First-principles data

orthorhombic MoSTe [Imma, orthorhombic]; AM05 (remark: doubtful: it includes the strain energy of another functional's geometry); E_f: 0.0 eV atom⁻¹
Mg2OS [Pmmn]; HSE06 hybrid DFT; calculated energy gap: 4.3 eV
InTeBr [C2/m]; rMS-RPBEl; m_e*: 0.47 m_0
triclinic NbWB₂ [P1, triclinic], P1 ordering, 55% unlike pairs; GGA-PBEsol (remark: doubtful: it relaxed to a cell whose proportions differ from the given one's by over 8%); electronic density of states near the Fermi level (within about 0.4 eV): 0.347 states/eV per atom; configurational energy (Amm2 ordering taken as zero): 1.167 meV atom⁻¹
orthorhombic Hf₇In [Cmmm, orthorhombic], at 3 GPa; GAM; electronic density of states near the Fermi level (within about 0.2 eV): 1.089 states/eV per atom
VPdS2 [P-6m2]; OFR2; electronic density of states near the Fermi level (within about 0.2 eV): 0.579 states/eV per atom; mean Fermi speed: 2.986 10⁵ m/s
C2N4O4Te3 [C2/c]; r²SCAN+D3(BJ); crystallographic density D_x: 3.833 g cm⁻³; ⟨d_NN⟩: 1.515 Å; a-axis length: 14.13 Å; unit-cell parameter b: 9.108 Å; c: 8.749 Å; β angle of the conventional unit cell: 125.8 °
hexagonal Ni₂Mo₃O₈ [P6₃mc, hexagonal], +1% uniaxial deformation along [0001]; r2SCAN meta-GGA (remark: doubtful: a label or description may not fit the structure that was computed); a-axis length: 5.742 Å; c: 10.22 Å; crystallographic density D_x: 6.070 g cm⁻³; ⟨d_NN⟩: 1.956 Å; min. Mo–1NN distance: 1.999 Å; longest center-to-vertex distance in the Mo coordination polyhedron: 2.067 Å [expt.: unstrained Ni2Mo3O8 (P63mc): a = 5.747, c = 9.863 Å (15 K, neutron powder diffraction)]
AuTaS3 [Cmcm], at 8 GPa; r2SCAN meta-GGA; a-axis length: 3.304 Å; unit-cell parameter b: 13.89 Å; c: 7.561 Å; crystallographic density D_x: 9.075 g cm⁻³; ⟨d_NN⟩: 2.421 Å; min. S–1NN distance: 2.320 Å
Pd4PtSe [C2/m]; HSE06 hybrid DFT (remark: doubtful: it includes the strain energy of another functional's geometry); E_f: -0.2 eV atom⁻¹
BaHfSe3 [Amm2]; SCAN0; calculated smallest valence-to-conduction band gap at the same k-point: 2.299 eV; median optical transition energy: 5.126 eV
tetragonal MnFe₂Al₃ [P4/mmm, tetragonal]; SevenNet-l3i5 (machine-learned potential); average volume per atom: 12 Å3/atom
tetragonal Ta₃HfO₈ [I4/mmm, tetragonal]; WC; electronic density of states near the Fermi level (within about 0.4 eV): 0.910 states/eV per atom
orthorhombic SiN (silicon mononitride) [Pnnm, orthorhombic], at 8 GPa; HSEsol; average volume per atom: 12 Å3/atom
orthorhombic ordered Nb₂WSi₁.₅Ge₀.₅ [Immm, orthorhombic]; PET-MAD-S 1.6 (machine-learned potential); E_f: -0.5 eV atom⁻¹
CdPb4Te5 [I4/mmm]; MACE-MPA-0 (machine-learned potential); E_f: -0.4 eV atom⁻¹
InSeS [C2/m]; rVV10; bulk elastic modulus: 45 GPa
monoclinic GeSi₁₃ [Cm, monoclinic], at 0.5 GPa; DFT-LDA; average volume per atom: 20 Å3/atom
hexagonal CrSn₂ [P6₂22, hexagonal], +0.75% biaxial strain parallel to (0001); r2SCAN meta-GGA (remark: doubtful); average volume per atom: 23 Å3/atom [expt.: unstrained CrSn2 (Fddd): volume = 19.68 Å³/atom (diffraction)]
monoclinic SnSe (tin(II) selenide) [P2₁/m, monoclinic], -2% uniaxial deformation along [100]; r²SCAN+rVV10; reciprocal of the direction-averaged inverse hole effective mass: 0.118 m_0; strain energy: 0.531 meV atom⁻¹; uniaxial stress (tension positive): -0.320 GPa [expt.: unstrained SnSe (orthorhombic, distorted NaCl, Pnma): hole mass = 0.15 m_e]
monoclinic BaAl₂ZrO₆ [P2₁/c, monoclinic], at 5 GPa; GGA-PBEsol (remark: doubtful); m_e*: 0.51 m_0
tetragonal YSc₂P₃ [I4/mmm, tetragonal]; GGA-PBEsol; crystallographic density D_x: 3.857 g cm⁻³; ⟨d_NN⟩: 2.634 Å; a-axis length: 3.813 Å; c: 16.09 Å; average distance from the P site to its 6 nearest neighbors: 2.692 Å
Pd3In [Pm-3m], +1.6% uniaxial strain along [111], other dimensions held; r2SCAN meta-GGA; ⟨d_NN⟩: 2.833 Å; min. In–1NN distance: 2.833 Å; longest center-to-vertex distance in the In coordination polyhedron: 2.863 Å
rhombohedral CoRu₂Pd₃ [R32, rhombohedral]; HSE06 hybrid DFT (remark: doubtful); E_f: 0.1 eV atom⁻¹